When lanthanum oxytelluride (La2O2Te) (#139) (+3% biaxial strain in the (001) plane) is calculated with PBEsol (remark: without LO-TO splitting), the top optical phonon is 383 cm⁻¹.

When ZrNbC (#160) is calculated with PBEsol, the elastic constant C13 is 107.0 GPa, the elastic constant C33 is 274.6 GPa, the elastic constant C44 is 19.14 GPa, the Drude plasma energy (mean over directions) is 4.510 eV, the Drude plasma energy (in the basal plane) is 4.321 eV and the Drude plasma energy (along c) is 4.866 eV.

When TaPt2Al (#123) is calculated with MACE-MPA-0 (machine-learned potential), the bulk modulus is 229 GPa.

When GaAl2P3 (#119) is calculated with WC, the calculated smallest direct gap is 1.728 eV.

We ran PET-OMAD-S (machine-learned potential) on CaPd2Si2 (#139) and found that its elastic constant C44 is 54.66 GPa, its Poisson's ratio (Hill average) is 0.329, its longitudinal speed of sound in a polycrystal is 5.224 km/s, its transverse speed of sound in a polycrystal is 2.637 km/s and its elastic Debye temperature is 342.3 K.

When ordered Cd0.75Hg0.25Te (#215) is calculated with r²SCANh (remark: doubtful: it includes the strain energy of another functional's geometry), the energy of mixing from CdTe and HgTe in the F-43m structure is 4.000 meV/atom.

We ran LDA on rocksalt zirconium nitride and found that its density of states within about 0.4 eV of the Fermi level is 0.321 states/eV per atom.

When vacancy-ordered double perovskite cesium platinum iodide is calculated with r2SCAN, the volume is 43 Å³ per atom. As measured, it has a volume of 40.73 Å³/atom (diffraction).

We ran r2SCAN on palladium ditelluride (PdTe2) (#164) and found that its volume is 25 Å³ per atom. Experimentally, it has a volume of 23.90 Å³/atom (113 K, diffraction).

When ordered Zn0.25Cd0.75Se (#215) is calculated with PBEsol, the calculated band gap is 0.6 eV.

We ran PBEsol on fcc palladium (at 6 GPa) and found that its electron-phonon coupling constant λ is 0.326 and its electrons' mean free path at 300 K is 8.216 nm.

When O3-NaRhO2 is calculated with MACE-MPA-0 (machine-learned potential), the volume is 11 Å³ per atom. When NaRhO2 (R-3m) is measured, the volume is 10.75 Å³/atom (diffraction).

We ran PBEsol on GeSi3 (P-4m2) (-1.6% biaxial strain in the (001) plane) and found that its elastic Debye temperature is 523.0 K.

When Sc2InYN4 (R-3m) is calculated with LAK (remark: doubtful: it includes the strain energy of another functional's geometry), the energy of formation is -1.5 eV per atom.

We ran rev-vdW-DF2 on boron nitride (BN) (#187) (-1% biaxial strain in the (0001) plane) and found that its lattice constant a is 2.487 Å, its density is 2.360 g/cm³, its mean distance to the nearest neighbour is 1.436 Å, its shortest distance from N to its first shell of neighbours is 1.436 Å, its longest distance from N to its first shell of neighbours is 1.436 Å and its strain normal to the (0001) plane is 0.025 %. In the lab, unstrained BN (zincblende, F-43m) shows a density of 3.49 g/cm³ (ceramic, sintered compact). In the lab, unstrained BN (α, hexagonal, P-6m2) shows a = 2.504, c = 6.661 Å.

We ran PBEsol on low-temperature LaIr2Si2 and found that its density of states within about 0.2 eV of the Fermi level is 0.393 states/eV per atom, its shear modulus (Hill average) is 108.2 GPa, its Young's modulus (Hill average) is 266.6 GPa, its elastic constant C11 is 314.9 GPa, its elastic constant C12 is 139.3 GPa and its elastic constant C13 is 95.92 GPa.